DFT (r2SCAN) gives VCoNi2 (space group I4/mmm) a calculated density of 8.59 g/cm3 and a cohesive energy E<sub>c</sub> of 4.82 eV per atom.
r²SCAN+rVV10 gives NiPdO3 (space group R-3) an E<sub>f</sub> of -0.8 eV per atom.
DFT (r2SCAN) predicts that Fe<sub>2</sub>AsS<sub>3</sub> (space group Pm) has an E<sub>f</sub> of -0.4 eV per atom.
r²SCAN+U predicts that the bismuth chromium oxide BiCrO<sub>3</sub> (space group R-3) has a highest magnetic moment on any atom of 2.41 μ_B, a spontaneous magnetization of 0.00 T and an energy advantage of parallel spin alignment over the best alternative arrangement of -12 meV per magnetic atom. As measured, BiCrO3 (C2/c) has a saturation moment per atom of 0.01 μB (in a saturating field, approximate weak net moment of antiferromagnet, below 120 K). As measured, BiCrO3 (monoclinic distorted perovskite, C2/c) has an ordered moment of 2.55 μB (powder, for Cr, neutron diffraction).
r²SCAN+rVV10 predicts that AlI<sub>3</sub>O<sub>9</sub> (space group P6<sub>3</sub>) has a theoretical band gap of 3.9 eV.
DFT (r2SCAN) predicts that the scandium nickel phosphide ScNi<sub>4</sub>P<sub>2</sub> (space group P4<sub>2</sub>/mnm) has a mean atomic volume of 12 Å³ per atom.
DFT (r2SCAN) predicts that intermetallic Pt<sub>2</sub>HfAl (space group P6<sub>3</sub>/mmc) has a mean atomic volume of 17 Å³ per atom.
DFT (r2SCAN) gives Li4ScCoSn2 (space group R3m) a modulus of rigidity of 38 GPa and a tensile modulus of 89 GPa.